DFT results

In experiments on WS2 (P63/mmc), the size of the birefringence is 1.31 (roughly, optically negative, for light of 1,550 nm, by spectroscopic ellipsometry, on exfoliated multilayer flakes) and the refractive index is 2.44 (layered, uniaxial, at 1550 nm, along c, spectroscopic ellipsometry). With r²SCAN, of the electrons alone, at long wavelengths, we obtain for 2H-WS2 a birefringence of 1.311 and a refractive index of 3.264.

Calculations on cubic Na3SbSe4 with r²SCAN, of the electrons alone, at long wavelengths yield a birefringence of 0.000 and a refractive index of 2.335.

In experiments on Sb2Se3 (Pnma), the refractive index is 5.132 (at 633 nm, crystalline state, ellipsometry). With r²SCAN, of the electrons alone, at long wavelengths, we obtain for Sb2Se3 in P63mc a birefringence of 0.558 and a refractive index of 2.938.

With r²SCAN, of the electrons alone, at long wavelengths, we obtain for BaPdO2 in Cmcm a birefringence of 0.552 and a refractive index of 2.260.

Calculations on NaScS2 in R-3m with r²SCAN, of the electrons alone, at long wavelengths yield a birefringence of 0.402 and a refractive index of 2.346.

With r²SCAN, of the electrons alone, at long wavelengths, we obtain for ZnBr3Cl in Pmma a birefringence of 0.481 and a refractive index of 1.946.

Calculations on SrAg2Br4 in I422 with r²SCAN, of the electrons alone yield a birefringence of 0.091 and a refractive index of 2.003.

Measurements on GaPO4 (quartz type, P3121) find a refractive index of 1.603 (at 589 nm). Calculations on α-cristobalite GaPO4 with r²SCAN, of the electrons alone, at long wavelengths yield a birefringence of 0.011 and a refractive index of 1.592.

Calculations on Pb5Po3Se2 in R-3m with r²SCAN, of the electrons alone, at long wavelengths yield a birefringence of 0.147 and a refractive index of 5.146.

With r²SCAN, of the electrons alone, we obtain for BaSb2O6 in P-31m a birefringence of 0.130 and a refractive index of 1.802.

Calculations on KLiSe in P4/nmm with r²SCAN, of the electrons alone yield a birefringence of 0.040 and a refractive index of 1.929.

With r²SCAN, of the electrons alone, at long wavelengths, we obtain for CaSn2N2 in P-3m1 a birefringence of 0.481 and a refractive index of 3.050.

With r²SCAN, of the electrons alone, at long wavelengths, we obtain for K2MoSe4 in P21/m a birefringence of 0.246 and a refractive index of 2.292.

Calculations on Pb2PoSe in Fd-3m with r²SCAN, of the electrons alone, at long wavelengths yield a birefringence of 0.000 and a refractive index of 4.969.

With r²SCAN, of the electrons alone, we obtain for Lu2CCl2 in R-3m a birefringence of 0.787 and a refractive index of 2.523.

With HSE06, of the electrons alone, at long wavelengths, we obtain for NaScTi2O6 in R3 a birefringence of 0.131 and a refractive index of 2.149.